Computed values

With GGA-PBE, we obtain for orthorhombic Mo2C (space group Pbcn) a lattice parameter a of 4.750 Å, a b-axis length of 6.059 Å and a c of 5.221 Å. As measured, it has a = 4.731 Å (powder XRD, on the paper's own axes).